Computed values

* In3Al2F9 (space group R-3c): DFT-r2SCAN calculated min. direct gap 4.17 eV
* trigonal BaSbAsO6 (space group P312, no. 149): DFT-r2SCAN electron density-of-states effective mass 0.46 m0, effective density of states in the conduction band at 300 K 7.8e+18 per cm³, energy of the next conduction band above the lowest one 2.20 eV, effective mass of a hole (m*h) 5.1 m0, m*_DOS,h 17 m0, effective density of states in the valence band at 300 K 1.7e+21 per cm³
* orthorhombic Rb2WSe4 (rubidium tetraselenotungstate) (space group Pnma, no. 62): r2SCAN+rVV10 enthalpy of formation -1.0 eV atom⁻¹
* tetragonal CaLaP (space group I4/mmm, no. 139): r2SCAN+rVV10 ρ × λ (worst axis) 342 ×10⁻¹⁶ Ω m²
* monoclinic NH4NaPO3F·H2O (space group Pc, no. 7): r2SCAN+rVV10 pressure derivative of the band gap 130 meV/GPa, calculated slope of Eg versus the natural logarithm of volume -4.65 eV, calculated rate of change of the minimum vertical gap with the natural logarithm of volume -4.65 eV, hydrostatic bulk modulus 35.8 GPa
* orthorhombic CsUIrO6 (space group Imma, no. 74): DFT-r2SCAN convex hull distance ΔE_hull 18 meV/atom, cohesive energy (E_coh) 5.53 eV atom⁻¹, density 7.25 g/cc, formation energy with SOC -2.208 eV atom⁻¹
* hexagonal LaAu6Ga4 (space group P-6m2, no. 187): DFT-r2SCAN ρ × λ (worst axis) 18.6 ×10⁻¹⁶ Ω m²
* monoclinic Li2SrThSe4 (space group P2/m, no. 10): r2SCAN+rVV10 shifted to the HSE06 gap refractive index n (λ → ∞) 2.42, ion-clamped dielectric constant 5.85, 589 nm refractive index 2.59, double refraction at long wavelengths 0.099, birefringence value (Δn) at λ = 589 nm 0.117, absorption threshold for vertical transitions at α = 1 μm⁻¹ 3.12 eV
* MoPt3Si4 (space group Pnma): DFT-r2SCAN average Bader volume of Mo 14.7 Å3, average Bader volume of Pt 19.6 Å3, average Bader volume of Si 11.2 Å3
* monoclinic Ca4AgBi (space group C2/c, no. 15): DFT-r2SCAN magnetic moment on the silver atom 0.04 μB
* monoclinic Cu2As4S3Cl2 (space group P21/m, no. 11): r2SCAN+rVV10 mean atomic volume 22 A^3/atom
* CaIrGa5 (space group P4/mmm): DFT-r2SCAN ρ × λ (worst axis) 20.0 ×10⁻¹⁶ Ω m²
* tetragonal CaPtCuGa2 (space group P4/nmm, no. 129): DFT-r2SCAN ⟨q_Bader⟩(Ca) 1.45 e, ⟨q_Bader⟩(Pt) -1.51 e, ⟨q_Bader⟩(Cu) -0.42 e, ⟨q_Bader⟩(Ga) 0.24 e
* double perovskite Gd2ZnTiO6: DFT-r2SCAN shear modulus of elasticity 76.8 GPa, Young's modulus 202 GPa, Poisson's ratio 0.32, density 7.47 g/cc, hydrostatic bulk modulus 182 GPa, universal anisotropy factor AU 0.27
* triclinic Ba16Nb5N19 (space group P-1, no. 2): DFT-r2SCAN 24 component of the elastic stiffness tensor in Voigt notation -5.3 GPa, 25 component of the elastic stiffness tensor in Voigt notation 2.1 GPa, 26 component of the elastic stiffness tensor in Voigt notation 1.9 GPa, 34 component of the elastic stiffness tensor in Voigt notation 8.8 GPa, 35 component of the elastic stiffness tensor in Voigt notation -6.5 GPa, 36 component of the elastic stiffness tensor in Voigt notation 1.8 GPa
* LiSn2SeS3 (space group R-3m): DFT-r2SCAN density of electronic states at εF 0.35 per eV per atom
* hexagonal BaIn2Sb2 (space group P63/mmc, no. 194): r2SCAN+rVV10 450 nm reflectance 54 %, 550 nm reflectance 47 %, 633 nm reflectance 45 %, 650 nm reflectance 45 %
* monoclinic RuSbP (space group P21/c, no. 14), 99Ru Mössbauer spectrum: DFT-r2SCAN isomer shift at Ru nuclei with respect to a metallic Ru absorber -0.29 mm/s, Ru quadrupole coupling constant 0.19 mm/s, EFG Vzz (Ru) 2.40 ×10²¹ V/m², η of the EFG at Ru 0.85
* AgCu2MgO2(SeO4)2 (space group P1): r2SCAN+U calculated min. direct gap 0.67 eV
* monoclinic Ca3Cu4Zn2 (space group C2/m, no. 12): DFT-r2SCAN energy width ΔE of the hyperbolic window 0.00 eV, avg. Im ε_inter for λ from 800 to 2500 nm 36
* tetragonal LaRuGa6 (space group P4/mmm, no. 123): DFT-r2SCAN Ga 4s electron count per atom (filled states) 1.0, centre of gravity of the occupied Ga 4s states with respect to the Fermi energy -6.65 eV, Ga 4p electron count per atom (filled states) 2.0, centre of gravity of the occupied Ga 4p states with respect to the Fermi energy -3.48 eV
* tetragonal Mg12In3Sn (space group P4/mmm, no. 123): DFT-r2SCAN imaginary part of the interband dielectric function at 0.5 eV 58, imaginary part of the interband dielectric function at 0.75 eV 23, imaginary part of the interband dielectric function at 1 eV 42, imaginary part of the interband dielectric function at 1.25 eV 53, imaginary part of the interband dielectric function at 1.5 eV 36, imaginary part of the interband dielectric function at 2 eV 21
* monoclinic CsLiCeCl5 (space group C2/c, no. 15): DFT-HSE06 calculated min. direct gap 4.82 eV
* tetragonal Tl2AgZnF6 (space group I4/mmm, no. 139): DFT-r2SCAN energy offset ΔE to the next same-spin valence band 0.08 eV
* La2B3Br (space group P-6m2): DFT-r2SCAN average Bader volume of La 24.1 Å3, average Bader volume of B 11.1 Å3, average Bader volume of Br 32.9 Å3
* YRh3B2 (space group P6/mmm): DFT-r2SCAN energy width ΔE of the hyperbolic window 0.00 eV, avg. Im ε_inter for λ from 800 to 2500 nm 32
* monoclinic Y2AuAl2 (space group C2/m, no. 12): DFT-r2SCAN ρ × λ (worst axis) 43.9 ×10⁻¹⁶ Ω m²
* RuRh6Ga (space group P4/mmm): DFT-r2SCAN real part ε1 of the complex permittivity for 633 nm light -31, imaginary permittivity ε″ at 633 nm 41
* cubic Ti2MnPt (space group Fm-3m, no. 225): DFT-r2SCAN average Bader volume of Ti 10.1 Å3, average Bader volume of Mn 15.5 Å3, average Bader volume of Pt 24.7 Å3
* Ti2FeNiSb2 (space group R3m): DFT-r2SCAN Ti 3d electron count per atom (filled states) 2.9, normalized first moment of the occupied Ti 3d projected density of states about the VBM -1.59 eV, Fe 3d electron count per atom (filled states) 7.2, normalized first moment of the occupied Fe 3d projected density of states about the VBM -1.10 eV, Ni 3d electron count per atom (filled states) 8.9, normalized first moment of the occupied Ni 3d projected density of states about the VBM -2.31 eV
* RuSi4P4 (space group P1): DFT-HSE06 calculated bandgap energy 2.2 eV; vs lab value: band gap = 1.9 eV (powder, diffuse reflectance)
* orthorhombic YAl8 (space group Pnma, no. 62): DFT-r2SCAN density of electronic states at εF 0.37 per eV per atom